DFT results

PtZr2S3Te3 [Cm, No. 8]
functional: DFT (LDA)
remark: doubtful: it includes the strain energy of another functional's geometry
heat of formation: -0.93 eV/atom

CsCuClBr [Cmcm]
functional: MACE-MPA-0 (machine-learned potential)
heat of formation: -1.24 eV/atom

MgCd2Se3 [Cc, No. 9]
functional: hybrid DFT (HSE06)
highest Γ-point phonon frequency of the simulation cell: 283.2 cm⁻¹
CdSe–MgSe mixing energy (F-43m endmembers as reference): 1.300 meV per atom

AgVGe [P4/nmm, No. 129], on the lattice of MgVGe
functional: DFT (LDA)
D(E) averaged from about 0.2 eV below to about 0.2 eV above EF: 0.923 states/eV per atom

CsRb3Sr2Ca2As4 [Fmm2, No. 42], at 0.5 GPa
functional: r2SCAN0
computed minimum direct band gap: 2.897 eV

MoIr2Si2 [P-3m1, No. 164]
functional: hybrid DFT (HSE06)
mean atomic volume: 14.5 Å³/atom

Hg2Cd3S3Te2 [R3m]
functional: r2SCAN+rVV10+SOC
remark: doubtful: the gap is so narrow that the bands may be crossed or inverted
computed minimum direct band gap: 0.066 eV

scheelite SrWO4 [I41/a], +1.5% uniaxial strain along [110]
functional: DFT-PBEsol
remark: without LO-TO splitting
maximum zone-center phonon frequency (no LO-TO splitting): 913 cm⁻¹
observed: unstrained SrWO4 (I41/a): highest zone-centre phonon = 921 cm⁻¹ (room-temperature Raman scattering)

GaVO4 [F-43m]
functional: PET-OMat-S+D3(BJ) (machine-learned potential)
lowest q = 0 optical phonon frequency ν_opt (minus sign if imaginary): -53.51 cm⁻¹

BaSiTe3 [C2/m, No. 12]
functional: DFT-PBEsol
remark: doubtful
mean clamped-ion dielectric constant: 9.992
directionally averaged long-wavelength refractive index: 3.161

NaInTe2 [C2, No. 5]
functional: DFT (r2SCAN)
calculated density: 4.913 g/cm3
mean nearest-neighbour distance: 2.903 angstrom
a-axis length: 7.099 angstrom
b: 5.121 angstrom
unit-cell parameter c: 7.478 angstrom
interaxial angle β in the conventional cell: 102.2 °

CaTiIr2Ge [I-4m2, No. 119]
functional: HISS
computed band gap Eg: 0.00 eV

Mg4Sc4ZnNi [Cmmm]
functional: DFT (r2SCAN)
lowest q = 0 optical phonon frequency ν_opt (minus sign if imaginary): -52.13 cm⁻¹

Sn4SiGe5 [Imm2, No. 44], -3% biaxial strain in the (010) plane
functional: hybrid DFT (HSE06)
D(E) averaged from about 0.2 eV below to about 0.2 eV above EF: 0.043 states/eV per atom
strain energy per atom: 20.89 meV per atom
mean in-plane stress (negative in compression): -4.054 GPa

BaCuAs2 [R-3m, No. 166]
functional: hybrid DFT (HSE06)
D(E) averaged from about 0.2 eV below to about 0.2 eV above EF: 0.466 states/eV per atom

NbWGe2Si2 [P4mm, No. 99]
functional: PET-OMAD-S (machine-learned potential)
mean atomic volume: 14.6 Å³/atom